Calculated properties

compound	space group	system	functional	theoretical minimum direct band gap [eV]	experimental value
ordered Mg0.25Zn0.75O	R-3m	-	PBE+D3(BJ)	1.421	Mg0.25Zn0.75O (alloy, P63mc): band gap 3.83 eV (film, optical absorption)
GeBr2	-	nanosheet	revPBE	2.894	-